Experiment gives AgInTe2 (I-42d) a highest zone-centre phonon of 168 cm⁻¹ (far-infrared reflectivity).
Q: What does PET-MAD-S 1.6 (machine-learned potential) give for AgInTe2 (space group R3m) (remark: without LO-TO splitting)?
A: The highest Γ-point phonon frequency is 185 1/cm.

Task: estimate the GGA-PBE result for ordered In0.8Al0.2Sb (space group Cm).
Answer: heat of formation -0.13 eV/atom

Task: estimate the GGA-PBE result for Sc2In3AlN6 (space group P2/m).
Answer: average volume per atom 11.8 A^3/atom

Task: estimate the LDA result for CdSc2S4 (space group P1).
Answer: heat of formation -1.38 eV/atom

Task: estimate the rigid-ion Morse (force field) result for Zn2SnGeO6 (space group R3).
Answer: elastic constant C44 105.8 GPa

Task: estimate the PBE+D3(BJ) result for WReS4 (space group P-3m1) (at a pressure of 6 GPa).
Answer: average volume per atom 15.8 A^3/atom

Q: What does GGA-PBE give for a sheet of BGeTe (remark: doubtful: the k-mesh, or the interpolation on it, may be too coarse)?
A: The average in-plane Young's modulus of the sheet is 77.59 N/m.

Task: estimate the PBE+U result for CaMn2SnO6 (space group Amm2).
Answer: max. atomic spin moment m_s 3.760 μ_B

Experiment gives ZrSiO4 (I41/amd) a formation enthalpy of -2024 kJ/mol (298 K, NIST-JANAF thermochemical tables).
Q: What does MS2 give for ZrSiO4 (space group P21212) (remark: doubtful: it includes the strain energy of another functional's geometry)?
A: The heat of formation is -3.01 eV/atom.

Task: estimate the PBEsol+U result for Sr2CoVO6 (space group P4/mmm).
Answer: net spin moment 0.20 μB per atom

Task: estimate the MACE-MPA-0 (machine-learned potential) result for CoAu2Ag (space group Pmm2).
Answer: average volume per atom 16.5 A^3/atom

Q: What does GGA-PBE give for HfZrGe2O8 (space group I-4) (-0.8% biaxial strain in the (001) plane)?
A: The average volume per atom is 10.6 A^3/atom.

Q: What does GGA-PBEsol give for Ti2SnMoS8 (space group C2/m)?
A: The shortest S–neighbor distance in the first coordination shell is 2.397 Å and the largest S–ligand distance in the first coordination shell is 2.620 Å.

Q: What does PET-MAD-S 1.6 (machine-learned potential) give for PbSiP2 (space group P3m1)?
A: The elastic constant C44 is 0.31 GPa and the ν_VRH is 0.296.

Q: What does SevenNet-l3i5 (machine-learned potential) give for YScAlN3 (space group Imm2)?
A: The min. optical phonon freq. at Γ (imag. as negative) is -216.4 1/cm.

Q: What does PET-MAD-S 1.6 (machine-learned potential) give for AuAg9In2 (space group Cmmm) (applied [001]–[010] shear of +2.25%)?
A: The energy difference ΔE with respect to the unstrained lattice is 1.061 meV per atom and the τ_shear is 0.826 GPa.

Q: What does MACE-MPA-0 (machine-learned potential) give for Co3Ni2 (space group C2/m)?
A: The heat of formation is 0.00 eV/atom.

Q: What does GGA-PBEsol give for Ca2Mg2OF6 (space group Pmmn) (under biaxial strain of +1% in the (001) plane) (remark: doubtful)?
A: The hole eff. mass (directional harmonic avg.) is 8.359 m_e.

Task: estimate the r²SCAN result for Ac2ZnSn (space group Fm-3m).
Answer: average volume per atom 32.4 A^3/atom

Task: estimate the r²SCAN result for La2RuAlO6 (space group C2/m).
Answer: net spin moment 0.10 μB per atom

Q: What does GGA-PBE give for TcN (space group Pm-3m)?
A: The average volume per atom is 10.9 A^3/atom.

Q: What does PW91 give for Sr2HfRuO6 (space group C2/m) (remark: doubtful: it includes the strain energy of another functional's geometry)?
A: The heat of formation is -2.69 eV/atom.

Task: estimate the GGA-PBE result for a free-standing 2D crystal of ordered W0.5Mo0.5Te2 (remark: doubtful: it includes the strain energy of another functional's geometry).
Answer: heat of formation -0.18 eV/atom

Q: What does HSE give for ZrSi5Ge6 (space group Cm)?
A: The calculated energy band gap is 0.21 eV.

Task: estimate the PET-MAD-S 1.6 (machine-learned potential) result for SnSi3C2Ge2 (space group Pmm2) (remark: doubtful: it relaxed to a cell whose proportions differ from the given one's by over 8%).
Answer: min. optical phonon freq. at Γ (imag. as negative) 105.2 1/cm

Measurements on SrVF5 (P21/c) find a volume of 13.46 Å³/atom (diffraction).
Task: estimate the PBE+U result for SrVF5 (space group C2/c).
Answer: average volume per atom 16.8 A^3/atom

Q: What does r²SCAN give for HfCoNiSi2 (space group Cmme)?
A: The heat of formation is -0.74 eV/atom.

Task: estimate the r²SCAN result for Rb3K2Fe3O6 (space group I-42d).
Answer: net spin moment 0.21 μB per atom

Task: estimate the GGA-PBEsol result for VMn (space group Pm-3m).
Answer: heat of formation -0.32 eV/atom

Task: estimate the GGA-PBEsol result for grattarolaite (Fe3PO7) (space group R3m) (remark: not the ground state).
Answer: net spin moment 1.36 μB per atom

Task: estimate the GGA-PBEsol result for Mn3CuZn4 (space group Cmmm) (applied [010]–[001] shear of +2.4%).
Answer: avg. NN distance r_NN 2.564 Å, shortest Cu–neighbor distance in the first coordination shell 2.549 Å and largest Cu–ligand distance in the first coordination shell 2.764 Å

As measured, CrSBr (Pmmn) has a saturation moment per atom of 0.9167 μB (orthorhombic layered van der Waals, single crystal, in a saturating field, magnetization).
Q: What does vdW-DF-C09 give for CrSBr (space group Pmmn)?
A: The net spin moment is 1.00 μB per atom.